First-principles data

Calculations on Ti2CuAl3 (space group Cm) with EAM (force field) (remark: without LO-TO splitting) yield a highest Γ-point phonon frequency of 307 cm^-1.

With vdW-DF-cx, we obtain for TiSnSe4 (space group P3m1) a calculated highest occupied to lowest unoccupied eigenvalue gap of 0.074 eV.

With MACE-MPA-0 (machine-learned potential), we obtain for the (11-20) surface of InAlN2 (space group R3m) (8.3 Å film) a surface energy per unit area of 1.3 J m-2.

Calculations on a neutral In-on-Sb antisite in InSb (space group P3m1) (36-atom cell, Sb-rich) with PBE yield an energy of formation of 1.5 eV.

With PBE+D4, we obtain for the (010) surface of CdHg2ZnS4 (space group Cm) (slab thickness = 10.3 Å) an E_vac − E_VBM of 5.8 eV.

With WC, we obtain for the (100) surface of ordered In0.2Ga0.8As (space group Imm2) (slab thickness = 6.2 Å) (remark: doubtful: it includes the strain energy of another functional's geometry) a surface energy per unit area of 0.7 J m-2.

Calculations on the (110) surface of BeZnO2 (space group I-42d) (4.6 Å film) with PBE yield a surface energy per unit area of 1.0 J m-2.

Experiment gives TiSe2 (P-3m1) a volume of 21.80 Å³/atom (diffraction). With PBE+D3(BJ), we obtain for 1T-TiSe2 (space group P-3m1) an atomic volume of 20 Å^3/atom.